{"compound": "MgSn₄Se₅", "space_group": "R3̄m", "system": "+1% (0001) biaxial strain", "method": "DFT-LDA", "theoretical energy band gap [eV]": 0.00}
{"compound": "orthorhombic Sb₂Se₃", "space_group": "Pnma", "system": "-3% (100) biaxial strain", "method": "DFT-LDA", "theoretical energy band gap [eV]": 0.31, "experiment": "unstrained Sb2Se3 (orthorhombic, Pnma): band gap = 1.2 eV (0 K, approximate)"}
{"compound": "Al₂CO", "space_group": "R3̄m", "method": "DFT-LDA", "theoretical energy band gap [eV]": 0.69}
{"compound": "Y3In3Bi2O14", "space_group": "C2", "method": "GW (G₀W₀@HSE06)", "theoretical energy band gap [eV]": 2.85}
{"compound": "brownmillerite Sr2In2O5", "space_group": "Ima2", "system": "+2% uniaxial strain along [001]", "method": "r2SCAN meta-GGA", "theoretical energy band gap [eV]": 1.51}
{"compound": "NbNiSn", "space_group": "F4̄3m", "system": "P = 1.5 GPa", "method": "HSE06 hybrid DFT", "theoretical energy band gap [eV]": 0.00}
{"compound": "Ta₂Se", "space_group": "P4/nmm", "system": "+3% equibiaxial strain in (001), other strain components zero", "method": "HISS", "theoretical energy band gap [eV]": 0.00, "experiment": "unstrained Ta2Se (P4/nmm): band gap = 0 eV (a metal, no gap)"}
{"compound": "Sc2GaAl2N5", "space_group": "R3m", "system": "on the lattice of Sc2InAl2N5", "method": "HSE06 hybrid DFT", "theoretical energy band gap [eV]": 1.84}